Calculated properties

When Tl2Si2Te5 (C2/c) is calculated with r2SCAN+rVV10, the cell volume per atom is 34 Å^3/atom.
Measurements on CuCl (P63mc) find a volume of 21.25 Å³/atom (diffraction). We ran DFT-r2SCAN on tetragonal CuCl (I41/a, #88) and found that its cell volume per atom is 20 Å^3/atom.
When Li2MgF4 (Imma) is calculated with DFT-r2SCAN, the cell volume per atom is 10 Å^3/atom.
When CaCuP (P63/mmc) is calculated with DFT-HSE06, the cell volume per atom is 19 Å^3/atom.
When orthorhombic NaCu2AlP2 (Ibam, #72) is calculated with vdW-DF3-opt2, the cell volume per atom is 20 Å^3/atom.
When hexagonal BaPtSe3 (P63/mmc, #194) is calculated with DFT-r2SCAN, the cell volume per atom is 27 Å^3/atom.
When tetragonal RbAgZn2Se3 (P42/mmc, #131) is calculated with DFT-r2SCAN, the cell volume per atom is 27 Å^3/atom.
When monoclinic LiZnSbO4 (C2/m, #12) is calculated with DFT-r2SCAN, the cell volume per atom is 11 Å^3/atom.
When Ni3Zr4S8 (P3m1) is calculated with DFT-r2SCAN, the cell volume per atom is 18 Å^3/atom.
We ran DFT-r2SCAN on cubic perovskite KBeF3 and found that its cell volume per atom is 10 Å^3/atom.
When orthorhombic TiV2B2 (Cmmm, #65) is calculated with DFT-r2SCAN, the cell volume per atom is 10 Å^3/atom.
We ran DFT-r2SCAN on Cs2K2Ni3In5 (P-3m1) and found that its cell volume per atom is 43 Å^3/atom.